Calculated properties

Within DFT-r2SCAN, LiK2Sb3O9 (No. 147) is found to have a formation energy of -1.78 eV/atom.
TaInS4 (No. 194) was studied in r²SCAN+rVV10, where its formation energy equals -0.69 eV/atom.
Ir2Sc (No. 194) was studied in DFT-r2SCAN, where its formation energy equals -0.82 eV/atom. In experiments on Ir2Sc (Fd-3m), the formation enthalpy is -198.9 kJ/mol (powder, direct synthesis calorimetry).
Rh3B7O13Br (No. 219) was studied in DFT-HSE06, where its formation energy equals -2.00 eV/atom.
Within r²SCAN+rVV10, Sn3SiO5 (No. 13) is found to have a formation energy of -1.94 eV/atom.
Within r²SCAN+rVV10, SbAsTe3 (No. 12) is found to have a formation energy of -0.07 eV/atom.
Within DFT-r2SCAN, MoTl2O6 (No. 2) is found to have a formation energy of -1.33 eV/atom.
ScSbS3 (No. 161) was studied in r²SCAN+rVV10, where its formation energy equals -1.20 eV/atom.
Within DFT-r2SCAN, Mn2LaSiC (No. 63) is found to have a formation energy of -0.40 eV/atom.
Within DFT-PBEsol, BiPt3IrHfSc3Sb3 (No. 160) is found to have a formation energy of -1.04 eV/atom.
Within r²SCAN+U, VMg2O3 (No. 12) is found to have a formation energy of -2.74 eV/atom.
β-MoZnO4 was studied in DFT-r2SCAN, where its formation energy equals -1.98 eV/atom. When MoZnO4 (P-1) is measured, the formation enthalpy is -1139.7 kJ/mol.
Al2FeNiS5 (No. 194) was studied in r²SCAN+rVV10, where its formation energy equals -0.80 eV/atom.
Within r²SCAN+rVV10, InZn2AgS4 (No. 156) is found to have a formation energy of -0.74 eV/atom.
W5Si2 (No. 129) was studied in DFT-r2SCAN, where its formation energy equals -0.13 eV/atom.
Cu2Sb-type FeMnAs was studied in DFT-r2SCAN, where its formation energy equals -0.29 eV/atom.
Within DFT-r2SCAN, CoGaAl (P4mm) is found to have a formation energy of -0.27 eV/atom.
Within DFT-r2SCAN, SrHf7O15 (P-1) is found to have a formation energy of -3.70 eV/atom.
Within r²SCAN+rVV10, AlAg3P2 (No. 122) is found to have a formation energy of -0.04 eV/atom.
Within DFT-r2SCAN, Zr2SrO5 (No. 189) is found to have a formation energy of -3.39 eV/atom.
Within DFT-r2SCAN, Rb2SrBeH6 (Cmc21) is found to have a formation energy of -0.36 eV/atom.
Within DFT-r2SCAN, NiGe6 (No. 166) is found to have a formation energy of 0.24 eV/atom.
Within DFT-r2SCAN, Zr2VMn3 (P63/mmc) is found to have a formation energy of -0.16 eV/atom.
Within DFT-r2SCAN, ScW (P2/c) is found to have a formation energy of 0.17 eV/atom.
CrBi2S4 (No. 2) was studied in r²SCAN+rVV10, where its formation energy equals -0.60 eV/atom.
Mo2Hf4La (No. 6) was studied in DFT-r2SCAN, where its formation energy equals 0.00 eV/atom.
Within r²SCAN+rVV10, MoGaSbSe5 (No. 5) is found to have a formation energy of -0.54 eV/atom.
NiZn4O5 (No. 160) was studied in r²SCAN+U, where its formation energy equals -1.55 eV/atom.
Au2RuO5 (C2/m) was studied in DFT-r2SCAN, where its formation energy equals -0.34 eV/atom.
Ni4Cu2Se5 (No. 194) was studied in r²SCAN+rVV10, where its formation energy equals -0.28 eV/atom.
Within DFT-r2SCAN, WAlLa2N5 (No. 14) is found to have a formation energy of -1.41 eV/atom.
Within DFT-PBEsol, TaCoAs2 (Pnma) is found to have a formation energy of -0.28 eV/atom.